| Compound | Space group | System | Functional | Remark | Result | measured |
|---|---|---|---|---|---|---|
| ordered Ge0.25Si0.75 | Cmcm | neutral Va_Si (next to 1 Ge and 3 Si), supercell size: 32 atoms, chemical potential limit: Si-rich | GGA-PBEsol | doubtful | E_f 3.13 eV | - |
| CsCl-type ruthenium monosilicide | Pm-3m | (1 1 0) slab, slab thickness = 12.3 Å | optB88-vdW | doubtful: it includes the strain energy of another functional's geometry | surface energy 1.58 J/m^2 | - |
| As3N5 | Imm2 | - | HSE06@PBE | - | calculated energy gap 2.27 eV | - |
| ZrSiSe (zirconium silicon selenide) | P4/nmm | (1 0 0) slab, slab thickness = 7.2 Å | GGA-PBE | doubtful: the gap is so narrow that the bands may be crossed or inverted | calculated smallest valence-to-conduction band gap at the same k-point 0.178 eV | - |
| AlBN2 | Amm2 | - | r²SCAN | doubtful: it includes the strain energy of another functional's geometry | mixing energy relative to BN and AlN in the P-6m2 structure 209.5 meV/atom | - |
| HfTiO4 | Pmmm | - | SCAN | doubtful: it includes the strain energy of another functional's geometry | ΔEf -3.61 eV atom⁻¹ | HfTiO4 (orthorhombic alpha-PbO2 type, disordered, Pbcn): formation enthalpy -2034 kJ/mol (powder, 298 K, oxide-melt solution calorimetry with tabulated oxide enthalpies) |
| TaWMo | Fmm2 | (010) surface, 6.9 Å film | GGA-PBE | - | workfunction 4.77 eV | - |
| TaWMoP3 | Pm | - | LDA | - | V/N 14.5 Å^3/atom | - |
| Si3C2Ge | P21 | neutral Li interstitial, 24-atom cell, from the pure elements | r²SCAN | - | E_f 1.52 eV | - |
| NiCdSn2 | P-3m1 | - | GGA-PBEsol | - | density of states N(E) averaged over approximately EF ± 0.2 eV 0.407 states/eV per atom; avg. Fermi velocity vF 8.286 10⁵ m/s; G_Hill 36.70 GPa; aggregate Young's modulus Y (VRH) 95.60 GPa; elastic stiffness c11 132.2 GPa; elastic stiffness c12 59.32 GPa | - |
| LaIn3 | Pm-3m | (1 1 1) slab, slab thickness = 11.1 Å | vdW-DF-C09 | - | density of states N(E) averaged over approximately EF ± 0.2 eV 0.618 states/eV per atom | - |
| NaBiO3 | R-3c | - | GGA-PBEsol | - | bulk modulus B0 104 GPa | - |
| SnGe2Se3 | P3m1 | (11-20) slab, slab thickness = 8.0 Å | GGA-PBE | - | E_vac − E_VBM 4.71 eV | - |
| TiNb2MoN4 | P2/m | neutral Va_Mo, 32-atom cell, chemical potentials of the pure elements | SevenNet-0 (machine-learned potential) | - | E_f 0.61 eV | - |
| MgSiN2 (magnesium silicon nitride) | P3m1 | (11-20) slab, slab thickness = 10.8 Å | GGA-PBEsol | - | surface energy 0.90 J/m^2 | - |
| ordered Cd0.5Zn0.5O | P3m1 | Fe_Zn (site 2 of 3), 1 out of 9 | GGA-PBE | doubtful: the moment doesn't fit the electron count, so bands are partly filled on this k-mesh | total spin moment per cell 4.875 μB; highest spin magnetic moment among all atomic sites 3.519 μB | - |
| LiAlH4 | Cmm2 | neutral H vacancy (site 1 of 2), under +0.75% of biaxial strain in the (110) plane, 48-atom cell, from the pure elements | MACE-MPA-0 (machine-learned potential) | - | E_f 0.60 eV | - |
| LuTaO4 (lutetium tantalate) | Pc | (0 1 0) slab, slab thickness = 10.1 Å | PET-MAD-S 1.6 (machine-learned potential) | - | surface energy 1.02 J/m^2 | - |
| LuFe2B2C | Fmmm | - | GGA-PBE | - | density of states N(E) averaged over approximately EF ± 0.4 eV 0.446 states/eV per atom; spin polarization near the Fermi level -52.79 %; highest spin magnetic moment among all atomic sites 1.678 μB | - |
| BaSrRuSnO6 | I-4 | - | GGA-PBE | - | total magnetic moment per atom 0.20 μB/atom | - |
| TiNbSi2 | Immm | Mo_Nb, 1 out of 8 | GGA-PBE | - | energy of substitution 0.42 eV | - |
| GaAlAsSb | P3m1 | (11-20) slab, slab thickness = 4.2 Å | LDA | doubtful: it includes the strain energy of another functional's geometry | surface energy 0.54 J/m^2 | - |
| MnP-type platinum silicide | - | (1 0 0) slab, slab thickness = 11.2 Å | GGA-PBEsol | - | mean NN distance 2.390 angstrom; separation of the film's two opposite outermost atomic planes 10.14 angstrom; min. internuclear distance 2.343 angstrom | - |
| Hf2TaNbC4 | P4/mmm | (1 1 0) slab, slab thickness = 11.4 Å | PET-MAD-S 1.6 (machine-learned potential) | - | surface energy 1.62 J/m^2 | - |
| Fe3Al2Si3 | P-1 | (010) surface, 11.8 Å film | GGA-PBEsol | - | mean NN distance 2.278 angstrom; separation of the film's two opposite outermost atomic planes 10.51 angstrom; min. internuclear distance 2.200 angstrom | - |
| Ge2SiN4 | I-42d | neutral N vacancy, 28-atom cell, from the pure elements | r²SCAN | - | E_f 3.75 eV | - |
| TlGaPAs | P3m1 | - | GGA-PBEsol | - | V/N 24.8 Å^3/atom | - |
| Ga2Al5As7 | P1 | neutral Va_Ga, 28-atom cell, chemical potentials of the pure elements | GGA-PBE | doubtful: it includes the strain energy of another functional's geometry | E_f 3.48 eV | - |
| L12 PtFe3 | Pm-3m | (111) surface, 4.3 Å film | LDA | - | total magnetic moment per atom 2.20 μB/atom | - |
| H2ZnSiO4 | Pm | - | GGA-PBEsol | - | length of lattice vector a 4.330 angstrom; b-axis lattice constant 2.819 angstrom; length of lattice vector c 4.846 angstrom | - |
| Nb2Mo2Se3S3 | Pm | - | PET-OMat-S (machine-learned potential) | - | bulk modulus B0 73 GPa | - |
| YAlGe | Cmcm | (0 1 0) slab, slab thickness = 10.3 Å | PET-OMat-S (machine-learned potential) | - | surface energy 1.16 J/m^2 | - |